Computed values

RuB2 (Pmmn), +2.4% biaxial strain in the (001) plane; MACE-MPA-0 (machine-learned potential); atomic volume 9.2 Å^3/atom; vs observed: unstrained RuB2 (Pmmn): volume 8.97 Å³/atom (diffraction)
ordered Mg0.5Zn0.5Te (P-4m2, no. 115); PET-OMAD-S (machine-learned potential); atomic volume 30.6 Å^3/atom
CuGaAsCl (I212121, no. 24); PET-MAD-S 1.6 (machine-learned potential); atomic volume 22.0 Å^3/atom
Ag6ZnSi (Pmm2, no. 25), (001) plane strained biaxially by +0.75%; WC; atomic volume 16.4 Å^3/atom
TiAl3N4 (P-43m, no. 215), at a pressure of 4 GPa; LDA; atomic volume 10.5 Å^3/atom
manganese sulfide (MnS) (R-3m, no. 166), (0001) plane strained biaxially by -0.75%; PBE; atomic volume 16.7 Å^3/atom; vs observed: unstrained MnS (F-43m): volume 21.95 Å³/atom (diffraction)
Sr2HfTiO6 (I4/m, no. 87), (001) plane strained biaxially by +3.6%; PET-OMat-S (machine-learned potential); atomic volume 13.7 Å^3/atom
calcium-ferrite-type CaCo2O4, -1% strain applied along the [100] axis; r2SCAN; atomic volume 9.3 Å^3/atom
YFeGa (Pnma, no. 62); PBE; atomic volume 18.8 Å^3/atom
AuZn (P63/mmc, no. 194); PET-MAD-S 1.6 (machine-learned potential); atomic volume 18.3 Å^3/atom; vs observed: AuZn (Pm-3m): volume 16.23 Å³/atom (diffraction)
In2GaAlN4 (Cm, no. 8); MACE-MPA-0 (machine-learned potential); atomic volume 13.3 Å^3/atom
AgCuIn2S4 (I-4); PBEsol; atomic volume 22.2 Å^3/atom
zinc sulfide (ZnS) (P63mc, no. 186); PBEsol; atomic volume 19.2 Å^3/atom; vs observed: ZnS (8-layer polytype, P63mc): volume 19.71 Å³/atom (diffraction)
anti-CdCl2-type Cs2O (R-3m); PET-OMat-S (machine-learned potential); atomic volume 36.5 Å^3/atom; vs observed: volume 33.10 Å³/atom (diffraction)
NaBiHf2O6 (P4/mmm, no. 123), at a pressure of 5 GPa; PBEsol; atomic volume 13.2 Å^3/atom
A15 Mo3Ge (Pm-3n); SevenNet-l3i5 (machine-learned potential); atomic volume 15.3 Å^3/atom
AsAl2BN4 (Cm, no. 8), at a pressure of 2 GPa; PBEsol; atomic volume 9.3 Å^3/atom
BiGaN2 (R-3m); optB88-vdW; atomic volume 13.3 Å^3/atom
CaCuSnO4 (I4mm, no. 107); PBE; atomic volume 12.5 Å^3/atom
W3GeSi5 (Fmm2, no. 42), at a pressure of 16 GPa; r2SCAN; atomic volume 12.9 Å^3/atom
Cs2NaInI6 (P4/mmm, no. 123), at a pressure of 1.5 GPa; PET-MAD-S 1.6 (machine-learned potential); atomic volume 40.8 Å^3/atom
Ge5SSe2Te2 (P1, no. 1); SevenNet-l3i5 (machine-learned potential); atomic volume 25.6 Å^3/atom
Mo2IrCu (Pmm2, no. 25), at a pressure of 6 GPa; LDA; atomic volume 13.5 Å^3/atom
Al5P2As2Sb (Imm2); SevenNet-l3i5+D3(BJ) (machine-learned potential); atomic volume 22.9 Å^3/atom